Computed values

r2SCAN gives B substituting for C in hexagonal V4C2PS in P-6m2 (1 out of 8) a lattice parameter a of 3.099 angstrom, a unit-cell parameter c of 10.73 angstrom, a mean dopant–neighbour distance over the 6 closest atoms of 2.125 angstrom and a ΔV_atom/V_atom of 0.356 %.
r2SCAN gives orthorhombic cesium tribromide (CsBr3) in Pnma a lattice parameter a of 10.06 angstrom, a b of 6.632 angstrom, a unit-cell parameter c of 9.685 angstrom, a crystal density of 3.831 g/cm³, a nearest-neighbor distance averaged over all atoms of 2.814 angstrom and a shortest interatomic distance d_min of 2.505 angstrom.
r2SCAN predicts that Se substituting for Te in trigonal Zn3HgS3Te in P3m1 (1 out of 4) has a lattice parameter a of 4.004 angstrom, a unit-cell parameter c of 13.22 angstrom, a mean dopant–neighbour distance over the 4 closest atoms of 2.446 angstrom and a ΔV_atom/V_atom of -1.595 %.
r2SCAN+D3(BJ) gives monoclinic NbSe2Br2 in C2/m a lattice parameter a of 6.665 angstrom, a b of 11.70 angstrom and a unit-cell parameter c of 7.111 angstrom. Measurements on it find a = 6.662, b = 11.677, c = 7.083 Å (293 K, X-ray diffraction, on the paper's own axes).
r2SCAN predicts that Sn substituting for Mg in MgLa4Zn in P4/mmm (1 in 4) has a lattice parameter a of 3.907 angstrom, a unit-cell parameter c of 12.43 angstrom, a mean dopant–neighbour distance over the 8 closest atoms of 3.394 angstrom and a ΔV_atom/V_atom of 0.092 %.
r2SCAN gives Bi substituting for Pb in NaAuPbTe2 in P-1 (1 in 6) a lattice parameter a of 4.966 angstrom, a b of 7.905 angstrom, a unit-cell parameter c of 8.384 angstrom, a mean dopant–neighbour distance over the 6 closest atoms of 3.250 angstrom and a ΔV_atom/V_atom of -0.367 %.
r2SCAN gives 8H-silicon carbide a lattice parameter a of 3.078 angstrom and a unit-cell parameter c of 20.13 angstrom. Experiment gives it a = 3.079, c = 20.147 Å (8H).
PBEsol gives triclinic Ca5H5BrCl9 in P1 (close dopant pair) a lattice parameter a of 10.78 angstrom, a b of 10.94 angstrom, a unit-cell parameter c of 11.01 angstrom and a minimum Br–Br separation of 3.954 angstrom.
r2SCAN+D3(BJ) gives Pt3S4Te2 in C2/m a lattice parameter a of 6.364 angstrom, a b of 11.07 angstrom and a unit-cell parameter c of 5.661 angstrom.
r2SCAN gives Pb substituting for Al in AlSb in F-43m (1 in 27) a lattice parameter a of 6.204 angstrom, a mean dopant–neighbour distance over the 4 closest atoms of 2.928 angstrom and a ΔV_atom/V_atom of 1.299 %.
rVV10 gives trigonal Ta8SbS15 in P3m1 a lattice parameter a of 6.723 angstrom and a unit-cell parameter c of 12.34 angstrom.
r2SCAN gives Sn substituting for Mg (next to 2 Au, 4 Mg and 6 Pt) in monoclinic AuPt5Mg6 in P2/m (1 out of 12) a lattice parameter a of 4.680 angstrom, a b of 5.958 angstrom, a unit-cell parameter c of 6.942 angstrom, a mean dopant–neighbour distance over the 12 closest atoms of 2.862 angstrom and a ΔV_atom/V_atom of 1.535 %.
r2SCAN gives Ti substituting for Ca (4-fold site) in Ca5Pd2 in P-1 (1 in 20) a lattice parameter a of 6.591 angstrom, a b of 7.621 angstrom, a unit-cell parameter c of 8.887 angstrom, a mean dopant–neighbour distance over the 4 closest atoms of 2.614 angstrom and a ΔV_atom/V_atom of -2.508 %.
r2SCAN predicts that Hg substituting for Cd in Cu2CdGeS2Se2 in C2 (1 in 4) has a lattice parameter a of 12.09 angstrom, a b of 5.632 angstrom, a unit-cell parameter c of 5.644 angstrom, a mean dopant–neighbour distance over the 4 closest atoms of 2.625 angstrom and a ΔV_atom/V_atom of 0.148 %.
HSE06 predicts that rhombohedral magnesium cyanamide (MgCN2) in R-3m has a lattice parameter a of 3.276 angstrom and a unit-cell parameter c of 14.09 angstrom. When MgCN2 (R-3m) is measured, a = 3.273, c = 14.128 Å (powder X-ray diffraction).
r2SCAN predicts that monoclinic zinc diphosphide has a lattice parameter a of 8.810 angstrom, a b of 7.264 angstrom and a unit-cell parameter c of 7.535 angstrom. In the lab, it shows a = 8.863, b = 7.288, c = 7.56 Å (on the paper's own axes).